Computed values

Compound & Symmetry & System & Method & Remark & Result & experiment \\
\hline
zirconium cobalt germanide Zr2CoGe & P21/m, no. 11 & - & DFT-r2SCAN & - & near-Fermi-level density of states (DOS, window half-width ≈ 0.2 eV) 0.911 states/eV per atom & - \\
ZrTiSSe3 & Pm & - & OFR2 & - & calculated Eg 0.00 eV & - \\
GeHf3Ru3Si2 & P-62m, no. 189 & - & DFT-HSE06 & doubtful: it includes the strain energy of another functional's geometry & formation energy -0.98 eV per atom & - \\
strontium copper gold oxide Sr2CuAuO4 & C2/m, no. 12 & - & SevenNet-l3i5 (machine-learned potential) & - & polycrystalline shear modulus in the Voigt-Reuss-Hill approximation 31.00 GPa; Hill-averaged Young's modulus 82.27 GPa; ν (Hill average) 0.327; longitudinal wave velocity of the polycrystalline aggregate 4.277 km s⁻¹; polycrystalline transverse sound velocity 2.169 km s⁻¹; Debye temperature (elastic) 288.8 K & - \\
Ta4Nb7 & P-1 & at 9 GPa & DFT-r2SCAN & - & d_max from Ta to its first coordination shell 2.843 Å; volume change -4.383 % & - \\
B2La2N2PdRh & P-4m2, no. 115 & - & DFT-r2SCAN & - & mean atomic volume 14.2 Å3/atom & - \\
magnesium cadmium tin oxide MgCdSn2O4 & Pmm2, no. 25 & - & HSE06+D3 & - & strong-absorption onset (α = 10 μm⁻¹) 2.069 eV; reflectance at 589 nm 20.51 %; n(589 nm) 2.545; imaginary part of the refractive index at 589 nm 0.489; n(193 nm) 1.605; imaginary part of the refractive index at 193 nm 0.882 & - \\
BaPtO3 & P63/mmc & - & vdW-DF3-opt2 & - & mean atomic volume 15.3 Å3/atom & - \\
orthorhombic N5Ta3 & - & +6.75% shear deformation between [001] and [010] & DFT-r2SCAN & - & mean nearest-neighbor separation 1.989 Å; distance from tantalum to the closest atom in its first coordination shell 1.943 Å; d_max from Ta to its first coordination shell 2.306 Å & - \\
nickel germanide Ni3Ge & Fm-3m, no. 225 & - & DFT-PBEsol & - & mean atomic volume 11.0 Å3/atom & - \\
potassium zirconium titanium oxide K2ZrTiO6 & Cm, no. 8 & +1.6% uniaxial deformation along [100], cell otherwise fixed & DFT-r2SCAN & - & total energy per atom referenced to zero strain 1.623 meV/atom; tension-positive uniaxial stress 2.401 GPa & - \\
LaFeSi & P4/nmm & +3% biaxial strain in the (100) plane, other dimensions held & MN15-L & - & near-Fermi-level density of states (DOS, window half-width ≈ 0.2 eV) 0.946 states/eV per atom & - \\
intermetallic FeRhNi2 & P4/mmm, no. 123 & - & DFT-r2SCAN & - & a-axis length 3.595 Å; length of lattice vector c 3.681 Å; crystallographic density Dx 9.638 g/cm³; mean nearest-neighbor separation 2.542 Å & - \\
cesium indium fluoride Cs2InF5 & P4/mmm, no. 123 & - & vdW-DF2 & - & effective mass of electrons 0.61 m_e & - \\
lanthanum zirconium oxide La2Zr2O7 & C2/m, no. 12 & (001) plane strained biaxially by +3%, remaining dimensions unchanged & DFT-r2SCAN & - & total energy per atom referenced to zero strain 24.18 meV/atom; avg. in-plane stress (+ = tension) 6.873 GPa & - \\
ordered Mg0.4Hg0.6Te & I-4m2, no. 119 & -0.8% (001) biaxial strain & DFT-PBEsol & doubtful: the gap is so narrow that the bands may be inverted & hole effective mass (harmonic mean over directions) 0.087 m_e & - \\
CFeSi & C2/m, no. 12 & - & MACE-MPA-0 (machine-learned potential) & not the ground state; doubtful: it relaxed to a cell whose proportions differ from the given one's by over 8% & B0 115 GPa & - \\
Sr2Mn4Si3Ge & Amm2 & at 8 GPa & DFT-PBEsol & - & near-Fermi-level density of states (DOS, window half-width ≈ 0.2 eV) 0.629 states/eV per atom; electron spin polarization in an energy window around EF -27.96 %; largest local magnetic moment (spin contribution) 1.873 μB & - \\
Pb3NiN2O & P4/mmm & - & SOGGA & - & near-Fermi-level density of states (DOS, window half-width ≈ 0.2 eV) 0.609 states/eV per atom; electron spin polarization in an energy window around EF -8.74 %; largest local magnetic moment (spin contribution) 0.142 μB & - \\
scandium telluride ScTe2 & Immm, no. 71 & uniaxial strain ε = +1% along [010] & DFT-r2SCAN & - & mean atomic volume 27.7 Å3/atom & - \\
Nb2SeS & Cm & +1% biaxial strain in the (001) plane & MS-B86bl & - & near-Fermi-level density of states (DOS, window half-width ≈ 0.4 eV) 0.645 states/eV per atom & - \\
cadmium mercury zinc sulfide CdHg2Zn2S5 & R3m, no. 160 & - & SevenNet-l3i5 (machine-learned potential) & - & C44 14.71 GPa; ν (Hill average) 0.362; longitudinal wave velocity of the polycrystalline aggregate 3.761 km s⁻¹; polycrystalline transverse sound velocity 1.748 km s⁻¹; Debye temperature (elastic) 203.0 K & - \\
Pd7Al & I4/mmm & -1.6% biaxial strain in the (001) plane & DFT-r2SCAN & - & a-axis length 3.826 Å; length of lattice vector c 15.95 Å; crystallographic density Dx 10.98 g/cm³; mean nearest-neighbor separation 2.705 Å; distance from palladium to the closest atom in its first coordination shell 2.705 Å; d_max from Pd to its first coordination shell 2.819 Å & - \\
tantalum molybdenum selenide Ta3MoSe8 & Imm2, no. 44 & - & r2SCAN+D3(BJ) & - & mean atomic volume 21.8 Å3/atom & - \\
Pt2SSe5V & P3m1, no. 156 & - & rev-vdW-DF2 & - & calculated Eg 0.00 eV & - \\
iron gold antimonide FeAuSb4 & P2/m, no. 10 & +3% (001) biaxial strain & DFT-r2SCAN & - & d_max from Fe to its first coordination shell 2.609 Å; lattice strain Δd/d0 of the (001) planes -1.428 % & - \\
N-Nb2O5 & - & - & DFT-PBEsol & - & mean atomic volume 14.0 Å3/atom & Nb2O5 (C2/c): volume 11.91 Å³/atom (diffraction) \\
InKP2S7 & C2, no. 5 & at 0.5 GPa & DFT-r2SCAN & - & calculated minimum direct energy gap 2.533 eV & - \\
intermetallic Ta2Ti3 & C2/m, no. 12 & - & DFT-PBEsol & - & near-Fermi-level density of states (DOS, window half-width ≈ 0.2 eV) 1.840 states/eV per atom & - \\
uranium bismuth nitride U2BiN2 & I4/mmm, no. 139 & +0.8% (001) biaxial strain & DFT-r2SCAN & - & near-Fermi-level density of states (DOS, window half-width ≈ 0.2 eV) 1.014 states/eV per atom; electron spin polarization in an energy window around EF 82.48 %; largest local magnetic moment (spin contribution) 1.392 μB; total energy per atom referenced to zero strain 1.649 meV/atom; avg. in-plane stress (+ = tension) 1.743 GPa & - \\
MoS2Se4Ta2 & P3m1, no. 156 & - & DFT (LDA) & - & mean atomic volume 20.1 Å3/atom & - \\
intermetallic NbCo2Fe & P4/mmm, no. 123 & - & WC & not the ground state & net spin moment 1.26 μ_B/atom & - \\